Calculated properties

CoRhO2(OH)2 (Pm)
functional: r²SCAN+rVV10
net magnetization: 0.00 μ_B/atom

trigonal Na2SrMgV2O8 (#164)
functional: DFT-r2SCAN
ΔHf: -2.76 eV atom⁻¹

orthorhombic BaAuSi (#47)
functional: DFT-r2SCAN
net magnetization: 0.00 μ_B/atom

trigonal Ba5Ta2Nb2O15 (#164)
functional: DFT-r2SCAN
volume: 14.4 Å³/atom

tetragonal SrO2 (#139)
functional: r²SCAN+rVV10
ΔHf: -2.16 eV atom⁻¹
lab value: formation enthalpy -633.6 kJ/mol (298 K, Kubaschewski thermochemical tables)

monoclinic TlBiCl6 (#12)
functional: vdW-DF3-opt2
ρ: 4.60 g/cm^3

orthorhombic ZrSnS3 (#62)
functional: the study of doping limits (r²SCAN+rVV10, against HSE06's band edges)
Fermi-level limit for hole doping, measured upward from the top of the valence band: 0.13 eV
CBM energy minus n-type Fermi-level pinning energy: -0.19 eV

monoclinic Si7P6S2 (#10)
functional: DFT-r2SCAN
Wulff-shape surface energy Σγ_hkl A_hkl/ΣA_hkl: 0.45 J m⁻²
fractional area of the dominant set of symmetry-equivalent faces on the Wulff polyhedron: 38 %
Wulff shape flatness: 1.21
particle elongation (Gibbs–Wulff construction): 2.24
sphericity of the Wulff shape: 0.80
formation energy at a particle size of 5 nm: -0.148 eV atom⁻¹

cubic CoBe3Al2 (#212)
functional: DFT-r2SCAN
calculated bandgap: 0.00 eV

tetragonal Ta2B (#140), (101) surface plane
functional: DFT-r2SCAN
surface energy γ: 3.36 J m⁻²

YRhGe (Pnma)
functional: DFT-r2SCAN
net magnetization: 0.00 μ_B/atom

tetragonal La3V2N6 (#139)
functional: DFT-r2SCAN
volume: 13.8 Å³/atom
lab value: volume 14.01 Å³/atom (diffraction)

Y2PoO2 (I4/mmm)
functional: DFT-HSE06
volume: 19.7 Å³/atom

monoclinic InTeI (#14)
functional: r²SCAN+rVV10
ΔHf: -0.53 eV atom⁻¹

trigonal Li2SrO2 (#164)
functional: DFT-r2SCAN
ρ: 3.71 g/cm^3
energy relative to competing phases: 71 meV/atom
atomisation energy per atom: 4.43 eV atom⁻¹

B2 MgPd
functional: DFT-r2SCAN
ΔHf: -0.72 eV atom⁻¹

GaN: GaN with 1 C added and 2 N removed, in charge state −1, structure 02eafc
functional: our DFT code (PBEsol)
energy referenced to the starting point: 0.25 eV

NaLuF4 (P4/mmm)
functional: DFT-r2SCAN
net magnetization: 0.00 μ_B/atom

trigonal LiGaP2S6 (#149)
functional: optB86b-vdW
volume: 20.0 Å³/atom

monoclinic Ti4N5 (#12)
functional: DFT-PBE
net magnetization: 0.00 μ_B/atom

strained Ir/Co4/Cu1/Ag1 heterostructure (ε = −1.5%)
functional: Quantum ESPRESSO (ultrasoft)
electronic work function φ: 4.66 eV
W_sep of the cap: 3.81 J m⁻²

rhombohedral Li2Zn2(CO3)3 (#155), ion: Li, by: vacancy, directions: 1
functional: r²SCAN (on a learned potential's structures, which DFT didn't relax again where its forces were small, with any size correction from that potential's own relaxations)
lithium vacancy migration energy: 0.03 eV

tetragonal ThOsIrP2 (#129)
functional: DFT-r2SCAN
ρ: 13.42 g/cm^3
energy relative to competing phases: -39 meV/atom
atomisation energy per atom: 6.63 eV atom⁻¹
DOS at the Fermi level: 0.50 per eV per atom

TaC on 2.5 nm HfO2 and 0.5 nm SiO2, cap plane with 1 Sc, oxygen plane with 3 C, contact plane with 2 W
functional: DFT-PBE
work per unit area to separate the interface into two free surfaces: 7.44 J m⁻²

Cu: the Cu(100) surface with 1 Cu, 1 O and 1 H added, structure 47287d
functional: DFT-r2SCAN
energy referenced to the starting point: -0.21 eV

YRhSn2 (Cmcm)
functional: DFT-r2SCAN
net magnetization: 0.00 μ_B/atom

V2WO8 (Cm)
functional: DFT-r2SCAN
net magnetization: 0.00 μ_B/atom

trigonal Al3BPN3 (#156)
functional: DFT-r2SCAN
volume: 10.9 Å³/atom

rhombohedral Rb5TeCl3 (#160)
functional: DFT-r2SCAN
ρ: 3.16 g/cm^3
energy relative to competing phases: 77 meV/atom
atomisation energy per atom: 2.91 eV atom⁻¹

orthorhombic CsLiO (#62)
functional: HSE06+D3
net magnetization: 0.00 μ_B/atom

rhombohedral SrLaCu2O6 (#155)
functional: DFT-r2SCAN
net magnetization: 0.00 μ_B/atom

orthorhombic LaPdBi (#59), (001) surface plane
functional: r²SCAN+rVV10
work function φ: 3.05 eV